First-principles data

Na5InSe2S2 [P21]
functional: PBE0@PBE
computed minimum direct band gap: 3.368 eV

Ti2AlCuO6 [R3], -1.2% biaxial strain in the (0001) plane
functional: r2SCAN meta-GGA
strain energy: 4.131 meV per atom
half-trace of the in-plane stress tensor (compression negative): -5.707 GPa

ordered W0.5Mo0.5O3 [Amm2]
functional: GGA-PBEsol
remark: doubtful
reciprocal of the direction-averaged inverse hole effective mass: 1.750 m_e

TiSiC2 [P63mc]
functional: r2SCAN meta-GGA
electron effective mass: 0.70 m_e

ordered Si0.5Ge0.5 [P-3m1]
functional: PW91
computed bandgap energy: 0.5 eV
lab value: Si0.5Ge0.5 (alloy, amorphous): optical gap = 1.45 eV (film, hydrogenated a-Si,Ge:H, about 50 at.% Ge, glow discharge, Tauc plot)

ordered Sn0.125Si0.875 [Cm], +4.5% uniaxial strain along [100], other dimensions held
functional: r2SCAN meta-GGA
remark: doubtful
strain energy: 22.65 meV per atom

GeC2O6 [C2]
functional: HSE06@PBE
computed bandgap energy: 6.2 eV

Zr2HfSiO8 [Cmmm]
functional: SevenNet-l3i5 (machine-learned potential)
E_form: -3.1 eV atom⁻¹

Si6C5 [C2/m]
functional: GGA-PBEsol
average volume per atom: 9 Å3/atom

gallium monoarsenide [P63/mmc]
functional: MACE-MPA-0 (machine-learned potential)
average volume per atom: 20 Å3/atom
lab value: GaAs (F-43m): volume = 22.59 Å³/atom (diffraction)

VBiPb2O6 [P4/mmm], at 6 GPa
functional: r2SCAN meta-GGA
remark: not the ground state; doubtful
DOS at E_F: 0.111 states/eV per atom

CsNiCl3 [P63/mmc], +2.4% uniaxial strain along [0001]
functional: DFT-LDA
total magnetic moment per atom: 0.4 μB per atom

SnTi2Pb3O9 [Cm]
functional: GGA-PBE
E_form: -2.0 eV atom⁻¹

CdMnAsCl [R3m], -1% biaxial strain in the (10-10) plane
functional: GGA-PBE
remark: not the ground state
total magnetic moment per atom: 1.2 μB per atom

ordered In0.25Ga0.25Al0.5P [R3m], -2% biaxial strain in the (0001) plane
functional: HSE06 hybrid DFT
computed minimum direct band gap: 2.365 eV

perovskite AlTi3N, +3% uniaxial strain along [110], other dimensions held
functional: GGA-PBEsol
remark: without LO-TO splitting
maximum zone-center phonon frequency (no LO-TO splitting): 642 cm-1

FeSi-type OsSi [P213], -2% biaxial strain in the (111) plane
functional: GGA-PBEsol
remark: without LO-TO splitting
maximum zone-center phonon frequency (no LO-TO splitting): 494 cm-1

Sc4AlN5 [C2/m], -1.5% biaxial strain in the (010) plane
functional: GGA-PBE
distance from aluminum to the furthest atom in its first coordination sphere: 2.147 angstrom
relative change in the (010) interplanar spacing: 0.726 %

GeSb2S4 [R3m], +1% uniaxial strain along [0001]
functional: r2SCAN+rVV10
average volume per atom: 23 Å3/atom

CoRu2Mn [Imm2], on the lattice of MnFe2Co
functional: GGA-PBE
total magnetic moment per atom: 0.9 μB per atom

In3Ga [Cmmm], at 1 GPa
functional: DFT-LDA
remark: doubtful
mean Fermi velocity ⟨v_F⟩: 11.10 10⁵ m/s

Ba2AlNbO6 [Fm-3m]
functional: RPBE
average volume per atom: 13 Å3/atom

AlGa2P2N [P3m1]
functional: MACE-MPA-0 (machine-learned potential)
E_form: -0.5 eV atom⁻¹

ordered In0.4Al0.6N [R3m]
functional: GGA-PBEsol
length of lattice vector a: 3.258 angstrom
cell length c: 40.46 angstrom
D_calc: 5.099 g/cc
average distance from each atom to its closest neighbor: 1.932 angstrom
shortest Al–neighbor distance in the first coordination shell: 1.859 angstrom
distance from aluminum to the furthest atom in its first coordination sphere: 1.972 angstrom